| Crystal | Space group | System | lab value | Theory | Theoretical band-gap energy [eV] |
|---|---|---|---|---|---|
| yttrium monoaluminate | R-3 | +1% biaxial strain in the (0001) plane | - | HSE06@PBE | 6.51 |
| Zn2SnGeO6 | R3 | +1% uniaxial strain along [0001] | - | mBJ | 3.83 |
| Pb2HfTiO6 | Pmm2 | - | - | PBEsol | 2.28 |
| CuAsPCl | P3m1 | - | - | LDA | 0.23 |
| NbAsO5 | P4/nmm | +2% uniaxial strain along [110] | - | PBE | 3.09 |
| GeSSe | - | nanosheet, on the lattice of SnSSe | - | PBEsol | 0.31 |
| GaAlAs2 | Cm | - | - | HSEsol | 1.86 |
| cubic strontium zirconium oxide | - | - | - | GW (G₀W₀@LDA) | 5.14 |
| vanadium trioxide | R-3m | at 8 GPa | V2O3 (monoclinic, antiferromagnetic insulator, C2/c) at ambient pressure: band gap = 0.75 eV (single crystal, optical conductivity) | TPSS | 0.00 |
| Hf3Co2Si3 | Cmcm | -1% biaxial strain in the (001) plane | - | PBE | 0.00 |
| rhombohedral barium titanium oxide | - | +2% biaxial strain in the (0001) plane, other dimensions held | unstrained BaTiO3 (P4mm): band gap = 3.3 eV | PBE | 2.68 |
| BAl3As4 | Amm2 | - | - | HSE06@PBE | 1.15 |